When Ge3Sn [No. 11] is calculated with r2SCAN meta-GGA, the lattice constant a is 6.878 Å, the lattice constant b is 4.133 Å, the lattice constant c is 7.256 Å, the density is 5.420 g/cm³, the mean distance to the nearest neighbour is 2.524 Å and the β of the conventional cell is 90.12 °. When Dy6Fe2Al [No. 71] is calculated with DFT (PBE), the lattice constant a is 9.400 Å, the lattice constant b is 9.541 Å and the lattice constant c is 9.955 Å. When In2Al4N5P [P3m1] (-1% biaxial strain in the (0001) plane) is calculated with DFT (PBEsol), the lattice constant a is 3.319 Å, the lattice constant c is 16.70 Å, the density is 4.571 g/cm³, the mean distance to the nearest neighbour is 1.953 Å, the shortest distance from Al to its first shell of neighbours is 1.862 Å and the longest distance from Al to its first shell of neighbours is 1.996 Å. When α-Si3N4 (biaxially strained by -1% in the (11-20) plane) is calculated with DFT (PBEsol), the lattice constant a is 7.727 Å, the lattice constant c is 5.577 Å, the density is 3.204 g/cm³, the mean distance to the nearest neighbour is 1.724 Å, the shortest distance from N to its first shell of neighbours is 1.714 Å and the longest distance from N to its first shell of neighbours is 1.746 Å. Experimentally, unstrained Si3N4 (P31c) has a = 7.765, c = 5.628 Å (diffraction). Experimentally, unstrained Si3N4 (α, P31c) has a density of 3.185 g/cm³ (x-ray diffraction).